First-principles data

Task: estimate the r²SCAN+rVV10 result for Ag2Ga2Te3S(210) (C2).
Answer: surface energy 0.47 J/m2

Task: estimate the r²SCAN result for Pd3B (R-3c).
Answer: volume 13.2 Å³/atom
Experimentally, Pd3B (Pnma) has a volume of 12.49 Å³/atom (diffraction).

Q: What does r²SCAN give for the radium protactinium oxide Ra2Pa2O7 (Fd-3m)?
A: The formation energy is -3.55 eV/atom.

Task: estimate the the study of a defect (r²SCAN, against HSE06's band edges, with one trapped carrier's self-interaction removed) result for the point defect Li_i in PbBiAlTiO6 (R3m).
Answer: defect's formation energy in mid-gap, under the growth that favours it 1.36 eV and mid-gap cost of interstitial Li from its element -1.07 eV

Q: What does r²SCAN give for SrLa2Y5NiBi6S2(10-116) (R3m) (remark: on the Ni side of (1 0 −1 16), with the saddle 0.61 eV below the gas)?
A: The barrier to splitting gaseous H2 in r2SCAN is 0 eV.

Task: estimate the r²SCAN result for ScHf2Ti6N9 (P-31m).
Answer: volume 10.2 Å³/atom

Task: estimate the r²SCAN result for the sodium gallium silicide NaGa3Si (I4mm) (non-spin-polarized).
Answer: formation energy -0.11 eV/atom

Task: estimate the r²SCAN result for the lithium rhodium oxide LiRh3O6 (Cm).
Answer: volume 10.2 Å³/atom

Q: What does RPA, on RPBE's structures give for the (111) surface of platinum aluminum silicide PtAlSi (F-43m) (sites: 2)?
A: The adsorption energy of H in the RPA is -0.47 eV, the adsorption energy of CO in the RPA is -0.51 eV and the adsorption energy of H less that of CO in the RPA is 0.04 eV.

Q: What does r²SCAN+rVV10 give for the point defect V_Se× in yttrium cadmium selenide Y2CdSe4 (Imma) (Se-rich chemical potentials)?
A: The formation energy is 2.82 eV.

Task: estimate the r²SCAN result for the (010) surface of BaCuSi (C2/m).
Answer: surface energy 0.66 J/m2

Q: What does r²SCAN give for the Ru-Os-Pd-Pt compound Ru5Os3PdPt (R3m)?
A: The shear modulus is 169 GPa and the Young's modulus is 432 GPa.

Q: What does r²SCAN give for the scandium tantalum germanide ScTa4Ge3 (I4/mcm)?
A: The density is 12.15 g/cm³, the energy above competing phases is 106 meV/atom, the cohesive energy is 6.37 eV/atom and the states at Fermi level is 0.50 per eV per atom.

Q: What does r²SCAN give for the (013) surface of tantalum ruthenium silicide TaRuSi (Pnma)?
A: The work function is 4.48 eV.

Q: What does r²SCAN give for the (010) surface of Sr2Sc3Ge4 (Pnma)?
A: The ionization potential is 4.03 eV.

Q: What does the study of a defect in HSE06 (with r²SCAN's lattice and size correction) give for the point defect H_i in silver copper aluminum telluride AgCuAl2Te4 (I-4)?
A: The defect's donor level by HSE06, below the conduction-band bottom is 1.34 eV, the defect's acceptor level by HSE06, above the valence-band top is 0.79 eV, the defect's deepest level by HSE06, from the nearer band edge is 0.79 eV and the formation energy of interstitial H⁺ at the valence-band top, from H2 gas, by HSE06 is 1.19 eV.

Task: estimate the r²SCAN result for the (001) surface of K3SbO (P1) (remark: may be polar).
Answer: surface energy 0.28 J/m2

Task: estimate the r²SCAN+U result for the titanium oxide Ti3O4 (P-1).
Answer: bulk modulus 139 GPa

Task: estimate the r²SCAN result for Ti2VN3 (C2/m).
Answer: shear modulus 195 GPa and Young's modulus 475 GPa

Q: What does r²SCAN+rVV10 give for Mg2Ge3As2Te (P-4m2)?
A: The volume is 26.0 Å³/atom.

Task: estimate the r²SCAN result for a single oxygen impurity atom in tungsten ruthenium nitride W2RuN (P6_3/mmc).
Answer: heat of solution of O on N's site -1.90 eV, heat of solution of O on N's site at saturation 1.26 eV and change of volume by one atom of O on N's site 0.5 Å³

Q: What does HSE give for ZrGeO4 (I4_1/amd)?
A: The calculated least direct gap is 6.31 eV.

Q: What does r²SCAN give for the V-Pd-Al compound VPd7Al12 (P3m1) (non-spin-polarized)?
A: The calculated band gap is 0.00 eV.

Q: What does r²SCAN give for Ta4NbWRe4 (I4/mmm)?
A: The bulk modulus is 285 GPa.

Q: What does r²SCAN give for the magnesium cadmium phosphide Mg2CdP2 (I-42d)?
A: The binding energy of a hydrogen-like donor is 23.4 meV, the orbital radius of a hydrogen-like donor is 21.2 Å and the static permittivity that screens a point charge is 14.2.

Q: What does HSE give for Cu7HfMo3O16(CO4) (P1)?
A: The magnetic moment is 0.16 μB/atom.

Task: estimate the vdW-DF3-opt2 result for Si15AsSe16S16 (P1).
Answer: volume 24.6 Å³/atom

Task: estimate the r²SCAN result for LiZn2Be2AlS6 (Pna21).
Answer: volume 17.7 Å³/atom

Q: What does HSE give for Li2AgSbS4 (I-42m)?
A: The calculated least direct gap is 2.57 eV.

Task: estimate the r²SCAN result for the molybdenum iron arsenide MoFe7As16 (P2/m) (remark: the magnetic order is undecided).
Answer: largest atomic moment 1.82 μB, magnetisation 0.00 T and size of the spin polarisation at Fermi level 0.00 %

Q: What does r²SCAN give for the potassium nickel phosphide KNi4P3 (P4/mmm)?
A: The shear modulus is 33 GPa and the Young's modulus is 86 GPa.

Task: estimate the r²SCAN result for AcVO4 (Pna21).
Answer: density 6.60 g/cm³, energy above competing phases 29 meV/atom and cohesive energy 6.53 eV/atom